demicheleite-(Br) (BiSBr) (Pnma, #62) was studied in LDA, where its computed minimum direct band gap equals 1.838 eV. In the lab, BiSBr (Pnma) shows a smallest direct gap of 2.03 eV (film, photothermal deflection spectroscopy).

C6H2Br2N2O (P212121) (at 1 GPa) was studied in rVV10, where its computed VBM–CBM gap equals 1.66 eV.

Within r2SCAN, Ga6AlAsSb6 (R3m, #160) (at 1 GPa) is found to have an average volume per atom of 27.6 Å³/atom.

YCuS2 (C2/m) (on the lattice of YCuSe2) was studied in r2SCAN, where its computed minimum direct band gap equals 1.889 eV.